Computed values

Crystal & Space group & System & Theory & Volume per atom [Å³ per atom] & experimental value \\
\hline
C15 TaCo$_{2}$ & - & uniaxially strained by +2.4% along [001] & GGA-PBE & 13 & unstrained TaCo2 (Fd-3m): volume = 12.59 Å³/atom (diffraction) \\
Au2Zn & Fd-3m & - & GGA-PBE & 19 & - \\
TiTaCN & P4/mmm & - & GGA-PBEsol & 10 & - \\
BePbAs$_{2}$ & R3m, No. 160 & uniaxially strained by -3.6% along [11-20] & GGA-PBE & 24 & - \\
Ni3S2 & R32 & -0.8% uniaxial strain along [11-20] & GGA-PBEsol & 13 & unstrained Ni3S2 (R32): volume = 13.50 Å³/atom (diffraction) \\
ordered Ga$_{0.2}$Al$_{0.8}$Sb & R3m, No. 160 & under biaxial strain of -0.75% in the (0001) plane & LDA & 28 & - \\
ScGa$_{2}$N$_{3}$ & Cm, No. 8 & - & GGA-PBEsol & 12 & - \\
In$_{4}$P$_{2}$AsSb & Amm2, No. 38 & - & GFN1-xTB (tight binding) & 29 & - \\
SnSi$_{5}$Ge$_{5}$C & Cm, No. 8 & - & revPBE & 22 & - \\
TaNb4C5 & R-3m & +1.5% biaxial strain in the (0001) plane & PET-OMAD-S (machine-learned potential) & 11 & - \\
TiMo7 & C2/m & - & EAM (force field) & 16 & - \\
ordered Mg$_{0.5}$Zn$_{0.5}$ & Pm-3m, No. 221 & at 7.5 GPa & AM05 & 16 & - \\
Ti5Pt5Ge3Si2 & R3m & +1.2% biaxial strain in the (0001) plane & GGA-PBEsol & 17 & - \\
hafnium(IV) silicate (HfSiO$_{4}$) & Cmmm, No. 65 & at 5 GPa & GGA-PBEsol & 10 & HfSiO4 (I41/amd) at ambient pressure: volume = 10.73 Å³/atom (diffraction) \\
In2AsSb & R3m & - & MACE-MPA-0 (machine-learned potential) & 33 & - \\
B11 TiCu & - & at 16 GPa & PET-MAD-S 1.6 (machine-learned potential) & 13 & TiCu (P4/nmm) at ambient pressure: volume = 14.22 Å³/atom (diffraction) \\
Al2Sc4InGaN8 & Cmmm & - & SevenNet-0 (machine-learned potential) & 11 & - \\
BeCr2O4 & Pnma & - & PBE+U & 10 & - \\
CoNi$_{2}$WO$_{6}$ & R3, No. 146 & at 4 GPa & GGA-PBE & 10 & - \\
MgZnGe2O6 & R3 & - & SevenNet-l3i5 (machine-learned potential) & 10 & - \\
ordered Ge$_{0.25}$Si$_{0.75}$O$_{2}$ & Immm, No. 71 & at 4 GPa & GGA-PBEsol & 8 & - \\
SnPtS$_{4}$ & C2/m, No. 12 & uniaxially strained by -1.5% along [001] & PBE+D3(BJ) & 21 & - \\
orthorhombic tridymite (silicon(IV) oxide) & C222$_{1}$, No. 20 & - & GGA-PBE & 16 & volume = 15.08 Å³/atom (diffraction) \\
Ir$_{2}$Pd & I4/mmm, No. 139 & uniaxially strained by -3% along [001] & PET-MAD-S 1.6 (machine-learned potential) & 14 & - \\